When Pd3Al2 (space group Fmmm, No. 69) is calculated with PET-OMAD-S (machine-learned potential), the Hill shear modulus is 34.66 GPa, the isotropic Young's modulus in the Voigt–Reuss–Hill (VRH) scheme is 96.95 GPa, the Γ-point frequency of the computational cell's topmost phonon branch is 320.6 cm^-1, the Poisson's ratio (Voigt–Reuss–Hill average) is 0.399, the vL (polycrystal) is 4.838 km/s and the isotropic aggregate VS is 1.986 km/s.

When ZnMgO2 (space group R-3m, No. 166) (under uniaxial strain of +1% in the [11-20] direction, other dimensions fixed) is calculated with rigid-ion Morse (force field) (remark: without LO-TO splitting), the highest Γ-point phonon frequency is 699 cm^-1.

Experiment gives BP (F-43m) a band gap of 2.0 eV (300 K). We ran HSEsol on boron phosphide (space group P-6m2, No. 187) and found that its theoretical E_gap is 0.00 eV.

When Pb3Si5C4 (space group P3m1, No. 156) (under 12 GPa) is calculated with r2SCAN meta-GGA, the density of electronic states g(E) within roughly 0.4 eV on either side of the Fermi level is 0.177 states/eV per atom.

When W2Ag (space group Fmmm) is calculated with PET-OMAD-S (machine-learned potential) (remark: without LO-TO splitting), the highest Γ-point phonon frequency is 182 cm^-1.

We ran PET-MAD-S 1.6 (machine-learned potential) on ZnB4Sn (space group Pmmm, No. 47) (under 16 GPa) and found that its mean atomic volume is 9.8 Å³ per atom.

We ran SevenNet-0 (machine-learned potential) on FeCo3 (space group C2/m, No. 12) and found that its bulk elastic modulus is 187 GPa.

When GeSc2Se2Te2 (space group R-3m) (at 3 GPa) is calculated with PBE+D3(BJ), the unit-cell parameter a is 3.681 Å, the cell length c is 44.45 Å, the ρ_calc is 5.498 g/cm³, the mean nearest-neighbour (NN) spacing is 2.651 Å, the shortest bond length from Te to its first coordination sphere is 2.767 Å and the d_max from Te to its first coordination shell is 2.767 Å.

We ran DFT (PBEsol) on WTiSi4 (space group Amm2, No. 38) (-1.2% [001] uniaxial strain) and found that its density of electronic states g(E) within roughly 0.2 eV on either side of the Fermi level is 0.513 states/eV per atom, its ΔE vs. the undeformed cell is 1.321 meV/atom and its axial stress under uniaxial loading (tensile positive) is -2.796 GPa.

We ran SevenNet-l3i5+D3(BJ) (machine-learned potential) on SnSi3O8 (space group C2, No. 5) and found that its frequency of the lowest Γ-point optical mode (negative values denote imaginary frequencies) is 75.96 cm^-1.

We ran DFT (PBEsol) on SnSi3 (space group P-4m2, No. 115) (ε_biax = +1% in the (110) plane) and found that its mean atomic volume is 23.5 Å³ per atom.

We ran AM05 on epsilon-tantalum mononitride (space group P-62m, No. 189) (ε_biax = -3% in the (0001) plane) (remark: doubtful) and found that its density of electronic states g(E) within roughly 0.2 eV on either side of the Fermi level is 0.095 states/eV per atom.

When NbSb2 (space group C2/m) is calculated with r2SCAN meta-GGA, the density of electronic states g(E) within roughly 0.4 eV on either side of the Fermi level is 0.211 states/eV per atom.

When Hf2Sn2SeS7 (space group P1) (+1.5% biaxial strain in the (001) plane) is calculated with DFT (PBE), the theoretical minimum vertical band gap is 0.321 eV.

When AlNiCu2 (space group Fm-3m, No. 225) is calculated with DFT (PBEsol) (remark: without LO-TO splitting), the highest Γ-point phonon frequency is 312 cm^-1.

When Ga5InN6 (space group P3m1, No. 156) (ε_biax = +3% in the (0001) plane) is calculated with PET-OMat-S (machine-learned potential), the mean atomic volume is 13.0 Å³ per atom.

When WTaCSi (space group R3m, No. 160) (ε_biax = -1% in the (0001) plane) is calculated with DFT (PBE), the strain perpendicular to the (0001) plane is 1.195 %.

We ran DFT (PBEsol) on VSrEuO4 (space group I4mm, No. 107) (+2% [100] uniaxial strain) and found that its maximum local spin moment is 6.416 μB, its ΔE vs. the undeformed cell is 3.427 meV/atom and its axial stress under uniaxial loading (tensile positive) is 4.376 GPa.

We ran DFT (PBEsol) on a free-standing 2D crystal of MoWS4 and found that its theoretical E_gap is 1.82 eV.

We ran MACE-MPA-0 (machine-learned potential) on TiZr2Mo2N5 (space group R-3m, No. 166) (remark: without LO-TO splitting) and found that its highest Γ-point phonon frequency is 466 cm^-1.

In the lab, AlB2 (P6/mmm) shows a formation enthalpy of -67 kJ/mol (hexagonal). We ran DFT (PBEsol) on aluminum diboride (space group P6/mmm, No. 191) and found that its E_f is -0.07 eV/atom.

When tantala (space group Pmmn, No. 59) (biaxially strained by +1% in the (100) plane, cell otherwise fixed) is calculated with DFT (PBE), the directionally averaged hole effective mass (harmonic mean) is 2.234 m_0.

We ran SevenNet-l3i5 (machine-learned potential) on VPt3S8 (space group P2/m) (remark: doubtful: it includes the strain energy of another functional's geometry) and found that its E_f is -0.41 eV/atom.

When CsCl-type LiHg (space group Pm-3m) is calculated with PBE+D3, the bulk elastic modulus is 34 GPa.